formula  symmetry  functional  theoretical lowest direct bandgap [eV]  expt.
orthorhombic boron nitride  Fmm2  GFN1-xTB (tight binding)  3.854  BN (hexagonal (layered), P63/mmc): smallest direct gap = 6.42 eV (film, 300 K, photocurrent excitation spectroscopy)
rock-salt BaTe  Fm-3m  HSEsol  2.603  -